Calculated properties

titanium (space group Fmmm) by DFT (r2SCAN) -> plasma frequency 4.75 eV, rms Fermi velocity 3.69 ×10⁵ m/s, resistivity times mean free path 8.39 ×10⁻¹⁶ Ω m², lowest plasma frequency 4.36 eV, highest plasma frequency 5.25 eV, resistivity times mean free path along best axis 6.76 ×10⁻¹⁶ Ω m²; vs observed: Ti (P63/mmc): plasma energy = 2.52 eV (Drude fit by eye to infrared optical constants)
Au2SrBa4O8 (space group I4/mmm) by DFT (r2SCAN) -> quadrupole coupling size (Sr) 14.3 MHz, highest NQR line (Sr) 2.38 MHz, field gradient Vzz (O) 15.0 ×10²¹ V/m², field gradient's asymmetry (O) 0.15, quadrupole coupling size (O) 9.30 MHz, highest NQR line (O) 2.78 MHz
Cr4MoTi (space group F-43m) by DFT (r2SCAN) -> states at the Fermi level 0.96 per eV per atom
Rb2TeBr4F2 (space group C2/m) by r2SCAN+rVV10 -> electrons per atom (filled shells, Rb 4p) 6.0, band centre from the valence band top (filled shells, Rb 4p) -9.61 eV, electrons per atom (filled shells, Te 5s) 1.9, band centre from the valence band top (filled shells, Te 5s) -9.79 eV, electrons per atom (filled shells, Te 5p) 2.0, band centre from the valence band top (filled shells, Te 5p) -4.94 eV
C12H28N12O2 (space group P-1) by hybrid DFT (HSE06) -> calculated band gap 3.6 eV
MnNbTaB4 (space group Imm2) by DFT (r2SCAN) -> net magnetic moment 0.4 μB/atom
ordered W0.5Mo0.5 (space group P4/nmm) by DFT (r2SCAN) -> formation energy 0.0 eV/atom
HfZr2Cu3Al3 (space group Amm2) by DFT (r2SCAN) -> interband ε2 (3 eV) 14, interband ε2 (5 eV) 11